Q: What does GGA-PBEsol give for Pd2Au7Sn3 (space group P3m1, No. 156)?
A: The volume per atom is 17.9 Å^3/atom.

Q: What does GGA-PBEsol give for ordered Ge0.125Si0.875 (space group Cm, No. 8) (at 1 GPa)?
A: The volume per atom is 20.1 Å^3/atom.

Q: What does SevenNet-0 (machine-learned potential) give for rock-salt HfC (space group Fm-3m) (+0.5% biaxial strain in the (001) plane)?
A: The volume per atom is 12.7 Å^3/atom.

Q: What does r²SCAN give for ordered PbZr0.5Ti0.5O3 (space group Pmm2, No. 25) (+1% biaxial strain in the (010) plane)?
A: The volume per atom is 14.0 Å^3/atom.

Q: What does PET-MAD-S 1.6 (machine-learned potential) give for C15 CaPd2 (space group Fd-3m)?
A: The volume per atom is 19.0 Å^3/atom.

Q: What does GGA-PBEsol give for Cu6ZnGe (space group P-6m2) (+2% uniaxial strain along [0001])?
A: The volume per atom is 12.1 Å^3/atom.

Task: estimate the GGA-PBEsol result for ordered Ga0.25Al0.75As (space group Amm2, No. 38) (-1.5% uniaxial strain along [100]).
Answer: volume per atom 22.6 Å^3/atom

Q: What does r²SCAN+rVV10 give for MgAl2HfO6 (space group P4/mmm, No. 123)?
A: The volume per atom is 9.4 Å^3/atom.

Task: estimate the GGA-PBE result for CdMn3Te4 (space group P-3m1, No. 164) (at 1.5 GPa).
Answer: volume per atom 24.2 Å^3/atom

Measurements on SnTe (Fm-3m) find a volume of 31.55 Å³/atom (diffraction).
Q: What does GGA-PBEsol give for rock-salt tin(II) telluride?
A: The volume per atom is 31.1 Å^3/atom.

Experiment gives ZrRu (Pm-3m) a volume of 17.16 Å³/atom (diffraction).
Task: estimate the GGA-PBE result for B2 ZrRu (space group Pm-3m, No. 221).
Answer: volume per atom 17.5 Å^3/atom

Task: estimate the GGA-PBE result for ordered Mg0.25Cd0.25Zn0.5Se (space group Pm, No. 6).
Answer: volume per atom 25.9 Å^3/atom

As measured, unstrained ScMn6Ge6 (P6/mmm) has a volume of 14.33 Å³/atom (diffraction).
Task: estimate the PET-OMat-S (machine-learned potential) result for ScMn6Ge6 (space group P6/mmm, No. 191) (+3% uniaxial strain along [1-100]).
Answer: volume per atom 14.5 Å^3/atom

In experiments on LaFeO3 (Pnma), the volume is 12.11 Å³/atom (diffraction).
Task: estimate the CHGNet 0.3.0 (machine-learned potential) result for rhombohedral lanthanum ferrite (space group R-3c, No. 167).
Answer: volume per atom 12.5 Å^3/atom

Task: estimate the GFN1-xTB (tight binding) result for SnSi5 (space group P3m1, No. 156).
Answer: volume per atom 23.4 Å^3/atom

Q: What does PET-OMat-S (machine-learned potential) give for ordered Hf0.25Zr0.75O2 (space group Amm2, No. 38)?
A: The volume per atom is 11.5 Å^3/atom.